First-principles data

Within DFT (PBEsol), Ta₂SrBa₃O₉ [P3̄m1, No. 164] (-0.8% biaxial strain parallel to (112̄0)) is found to have a strain along the (112̄0) plane normal of 0.587 %.
Sn₂AgCo [Pmn2₁, No. 31] was studied in AM05, where its computed bandgap energy equals 0.0 eV.
Within rev-vdW-DF2, MoW₃Se₄Te₄ [Pmm2, No. 25] (-3% uniaxial deformation along [001]) is found to have a computed Eg^dir of 0.890 eV.
HgCu₂SiSe₄ [I4̄, No. 82] was studied in mBJ, where its computed bandgap energy equals 0.7 eV.
GeSi₅ [Pmma, No. 51] (-2.4% uniaxial deformation along [010]) was studied in r2SCAN meta-GGA, where its reciprocal of the direction-averaged inverse hole effective mass equals 0.204 mₑ, its elastic strain energy equals 6.591 meV/atom and its axial stress under uniaxial loading (tensile positive) equals -4.311 GPa.
HfSi [Cmmm, No. 65] (constrained to the TiSi lattice) was studied in DFT (PBEsol), where its frequency of the lowest Γ-point optical mode (negative values denote imaginary frequencies) equals 180.2 cm^-1.
Mn₄Cu₄PAs₃ [Amm2, No. 38] was studied in AM05 (remark: not the ground state), where its magnetic moment equals 0.9 μB per atom.
Ti5Mn2Os21 [P-3m1] was studied in DFT (PBE), where its computed k-mesh bandgap (can be wider than the actual bandgap, values under 0.1 eV given as 0) equals 0.00 eV.
ordered Sn₀.₅Si₀.₅O₂ [F4̄3m, No. 216] was studied in DFT-LDA (remark: without LO-TO splitting), where its highest-frequency Γ mode without LO–TO splitting equals 1085 cm^-1.
Zn₃HgS₃Te [Cm, No. 8] was studied in Stillinger-Weber (force field), where its volume per atom equals 23 Å^3/atom.
Within DFT (PBE), Pb₇SeTe₆ [C2/m, No. 12] (remark: doubtful: it includes the strain energy of another functional's geometry) is found to have a formation energy from the elements of -0.4 eV atom⁻¹.
ordered In₀.₅Al₀.₅Sb [R3m, No. 160] (P = 8 GPa) was studied in DFT (PBEsol), where its computed bandgap energy equals 0.7 eV.
WV [Cmmm, No. 65] (-4.5% biaxial strain parallel to (001)) was studied in CHGNet 0.3.0 (machine-learned potential), where its volume per atom equals 14 Å^3/atom.
Within MACE-MPA-0 (machine-learned potential), IrCoNiSi6 [I4mm] (at 6 GPa) is found to have a volume per atom of 14 Å^3/atom.
Within DFT (PBEsol), In₃P₂As [Imm2, No. 44] is found to have a computed bandgap energy of 0.2 eV.
Within DFT-LDA, MoSeTe [P6̄m2, No. 187] (-2% biaxial strain parallel to (0001)) is found to have a frequency of the lowest Γ-point optical mode (negative values denote imaginary frequencies) of 30.36 cm^-1.
Within r2SCAN meta-GGA, Al₂YLaO₆ [P4/mmm, No. 123] (P = 3 GPa) is found to have a relative volume variation of -1.328 %.
Within DFT (PBE), ZnHgCdTe₃ [Cm, No. 8] is found to have a volume per atom of 34 Å^3/atom.
PbTeO₃ [P2₁/m, No. 11] was studied in BLYP, where its electron effective mass m* equals 2.05 mₑ.
Within r2SCAN meta-GGA, ZrN [P6₃/mmc, No. 194] (-1% uniaxial deformation along [11̄00]) (remark: without LO-TO splitting) is found to have a highest-frequency Γ mode without LO–TO splitting of 623 cm^-1.
Within DFT (PBEsol), Al₂GaInO₆ [R3, No. 146] (+3% axial strain along [112̄0] at fixed cross-section) is found to have an electron effective mass m* of 0.29 mₑ.
AlMg₁₄Sb [P6̄m2, No. 187] (-3.6% biaxial strain in (101̄0), no Poisson relaxation) was studied in BLYP (remark: doubtful), where its average DOS within approximately ±0.4 eV of the Fermi level equals 0.365 states/eV per atom and its elastic strain energy equals 17.16 meV/atom.
Within SevenNet-l3i5 (machine-learned potential), Zn₃V [Pm3̄m, No. 221] is found to have a volume per atom of 14 Å^3/atom. When it is measured, the volume is 14.24 Å³/atom (diffraction).
Ni₃Mn₂O₈ [C2/m, No. 12] was studied in PBE+U, where its max. atomic spin moment ms equals 3.300 Bohr magnetons.